We ran r²SCAN+rVV10 on C10H4N4S4 (P21/c) and found that its atomic volume is 12.7 Å³/atom. In the lab, C10H4N4S4 (P21/c) shows a volume of 13.06 Å³/atom (291 K, diffraction).